DFT results

When C14H14FNO2 [P-1] is calculated with r²SCAN+rVV10 shifted to the HSE06 gap, the RI at 589 nm (25° from the c axis) is 1.63, the index of refraction at 589 nm along a principal axis tilted 44° from a is 1.78 and the principal refractive index at 589 nm (39° from b) is 1.81. When Sr2PdH4 [Pnma] is calculated with r²SCAN shifted to the HSE06 gap, the refractive index n along [100] at λ = 589 nm is 2.58, the real part of the refractive index for E ∥ b at 589 nm is 2.66 and the index of refraction along c at a wavelength of 589 nm is 2.58. We ran r²SCAN+rVV10 shifted to the HSE06 gap on C7H9AuCl2N [C2/m] and found that its real part of the refractive index for E ∥ b at 589 nm is 1.69, its refractive index n for 589 nm light polarised nearly normal to the b–c plane is 2.06 and its RI at 589 nm (3° from the c axis) is 2.10. When MgZnSe2 [Pmn2_1] is calculated with r²SCAN+rVV10 shifted to the HSE06 gap, the refractive index n along [100] at λ = 589 nm is 2.40, the real part of the refractive index for E ∥ b at 589 nm is 2.37 and the index of refraction along c at a wavelength of 589 nm is 2.38. We ran r²SCAN+U+rVV10 shifted to the HSE06 gap on KTlMnCl4 [P2_1/m] and found that its real part of the refractive index for E ∥ b at 589 nm is 1.78, its refractive index n for 589 nm light polarised nearly normal to the b–c plane is 1.81 and its RI at 589 nm (7° from the c axis) is 1.83. We ran r²SCAN+rVV10 shifted to the HSE06 gap on RbY2AgSe4 [Cmcm] and found that its refractive index n along [100] at λ = 589 nm is 2.72, its real part of the refractive index for E ∥ b at 589 nm is 2.62 and its index of refraction along c at a wavelength of 589 nm is 2.71. We ran r²SCAN shifted to the HSE06 gap on PbBiCu4FeS6 [Pmc21] and found that its refractive index n along [100] at λ = 589 nm is 3.97, its real part of the refractive index for E ∥ b at 589 nm is 4.05 and its index of refraction along c at a wavelength of 589 nm is 3.79. When Pb2ZrTiO6 [Cm] is calculated with r²SCAN shifted to the HSE06 gap, the index of refraction at 589 nm along a principal axis tilted 12° from a is 2.37, the RI at 589 nm (12° from the c axis) is 2.45 and the real part of the refractive index for E ∥ b at 589 nm is 2.49. Measurements on PbZr0.5Ti0.5O3 (alloy, P4mm) find a refractive index of 2.54 (film, ellipsometry at 633 nm). We ran r²SCAN+rVV10 shifted to the HSE06 gap on RbSrPuCl6 [P-31c] and found that its index of refraction at 589 nm for light polarized perpendicular to the c-axis is 1.60 and its index of refraction along c at a wavelength of 589 nm is 1.57. When MnInO3 [P2_1/m] is calculated with r²SCAN+U shifted to the HSE06 gap, the index of refraction at 589 nm along a principal axis tilted 9° from a is 2.05, the n(589 nm) nearly ⊥ ab is 2.28 and the real part of the refractive index for E ∥ b at 589 nm is 2.47. When C36H38 [P-1] is calculated with r²SCAN+rVV10 shifted to the HSE06 gap, the principal refractive index at 589 nm (42° from b) is 1.61, the index of refraction at 589 nm along a principal axis tilted 40° from a is 1.78 and the RI at 589 nm (35° from the c axis) is 2.30. When Gd2H4S [R-3m] is calculated with r²SCAN shifted to the HSE06 gap, the index of refraction at 589 nm for light polarized perpendicular to the c-axis is 3.13 and the index of refraction along c at a wavelength of 589 nm is 2.70. When BaSn2VCl8 [P-1] is calculated with r²SCAN+U+rVV10 shifted to the HSE06 gap, the principal refractive index at 589 nm (51° from b) is 2.03, the principal refractive index at 589 nm (47° from b) is 2.06 and the RI at 589 nm (24° from the c axis) is 2.11. When Ag2ZrF6 [C2/c] is calculated with r²SCAN shifted to the HSE06 gap, the RI at 589 nm (25° from the c axis) is 1.68, the real part of the refractive index for E ∥ b at 589 nm is 1.69 and the index of refraction at 589 nm along a principal axis tilted 29° from a is 1.72. We ran r²SCAN+rVV10 shifted to the HSE06 gap on In(SH)Se [Cmc2_1] and found that its refractive index n along [100] at λ = 589 nm is 2.77, its real part of the refractive index for E ∥ b at 589 nm is 2.59 and its index of refraction along c at a wavelength of 589 nm is 2.63. When RbKNa2O2 [P-3m1] is calculated with r²SCAN shifted to the HSE06 gap, the index of refraction at 589 nm for light polarized perpendicular to the c-axis is 1.71 and the index of refraction along c at a wavelength of 589 nm is 1.85.